First-principles data

| compound | symmetry | case | functional | remark | work function [eV] | expt. |
|---|---|---|---|---|---|---|
| hexagonal NbCrC2(11-20) surface | P-6m2 | 5.8 Å film | r2SCAN | doubtful | 3.79 | - |
| Nb2CN | R-3m | (10-10) surface, 4.5 Å film | PBEsol | - | 4.26 | - |
| monoclinic Ga2NAs(110) surface | C2/m | 6.8 Å film | PBEsol | - | 4.42 | - |
| orthorhombic NiPtSi2(100) surface | Pmn21 | 7.0 Å film | r2SCAN | - | 4.93 | - |
| rhombohedral Ti2CN(11-20) surface | R-3m | 7.6 Å film | PBE | - | 3.64 | - |
| Fe2Co2PtNi | P4/mmm | (110) surface, 8.2 Å film | PBEsol | - | 4.76 | - |
| Nb4V2C3 | C2/m | (110) surface, 12.0 Å film | r2SCAN | - | 3.07 | - |
| rhombohedral GaInTe2(11-20) surface | R-3m | 6.3 Å film | PW91 | - | 4.29 | - |
| MoWGe2 | - | (10-10) film, about 8 Å thick, with P for the outermost Ge | PBEsol | - | 4.74 | - |
| RuCo2 | P-3m1 | (0001) surface, 12.5 Å film | PBE | - | 4.96 | - |
| IrPd2NiGe2 | P21/m | (010) surface, 3.8 Å film | r2SCAN | - | 4.87 | - |
| orthorhombic C | Fmmm | sheet, 1 layer | HSE06 | doubtful | 4.30 | C (graphene, P63/mmc): work function = 4.6 eV (monolayer) |
| tetragonal WGeSi(110) surface | I4mm | 11.5 Å film | PBE | - | 4.32 | - |
| Sn2PdAu | - | (11-20) film, about 8 Å thick, with Ag for the outermost Sn | r2SCAN | - | 4.73 | - |
| AuIn2 | Fm-3m | (110) surface, 9.2 Å film | LDA | - | 4.32 | - |
| rhombohedral Al4CuRu(11-20) surface | R-3m | 4.0 Å film | PBE | - | 4.08 | - |